Simulation summary

LDA predicts that post-perovskite magnesium metasilicate has a computed bandgap of 5.17 eV. Experimentally, MgSiO3 (enstatite, Pbca) has a band gap of 8.8 eV (300 K, normal-incidence specular reflectance).
revTPSS predicts that zirconium oxide [Pnma, No. 62] has a computed bandgap of 4.39 eV. As measured, ZrO2 (phase not stated) has a band gap of 5.7 eV (approximate).
HSE06 gives CsICl6 [R-3, No. 148] (-3% biaxial strain in the (0001) plane) a computed bandgap of 3.34 eV.
MS-B86bl gives ScZrP2 [P4/mmm] a computed bandgap of 0.00 eV.
HSE06 predicts that MoSrPO2 [P4/mmm, No. 123] has a computed bandgap of 0.00 eV.
HSE12 gives Ni2LaSb2 [I4/mmm, No. 139] a computed bandgap of 0.00 eV.
r²SCAN predicts that Mg2PbSeTe2 [Cm, No. 8] has a computed bandgap of 1.68 eV.
TPSS predicts that Ta2Se [P4/nmm, No. 129] has a computed bandgap of 0.00 eV. When it is measured, the band gap is 0 eV (a metal, no gap).
GW (G₀W₀@HSE06) gives InScY2N4 [Pmmm, No. 47] a computed bandgap of 1.71 eV.
HSE06 gives Hf4C3N [Cmmm, No. 65] a computed bandgap of 0.00 eV.
optB86b-vdW predicts that Ga4Ca3Si2 [C2/m, No. 12] has a computed bandgap of 0.00 eV.
SOGGA gives Sn2Ga2Co3 [R-3m, No. 166] a computed bandgap of 0.00 eV.